Simulation summary

Calculations on VTaCN (P-6m2, #187) with BEEF-vdW yield a N(E) within ~0.2 eV of EF of 0.560 states/eV per atom, an average electron speed at the Fermi level of 4.303 10⁵ m/s, a directionally averaged bare plasma frequency of 5.094 eV, a free-carrier plasma energy in the ab plane of 4.320 eV, a ħω_p,c of 6.366 eV and a direction-averaged ρλ of 8.552 10⁻¹⁶ Ω m².
With rVV10, we obtain for CoC2N2S2 (C2/m) (at 2 GPa) a largest local spin magnetic moment μ_spin of 0.774 μ_B. Experiment gives CoC2N2S2 (C2/m) at ambient pressure an ordered moment of 3.02 μB (for Co, 1.5 K, neutron powder diffraction).
With PBEsol, we obtain for CdGa2Se2 (cadmium gallium selenide) (R-3m, #166) a bulk modulus B0 of 22 GPa.
Calculations on YCuOSe (P4/nmm, #129) (at 10 gigapascals) with PBEsol (remark: without LO-TO splitting) yield a highest phonon wavenumber at q = 0 (without LO–TO splitting) of 562 1/cm.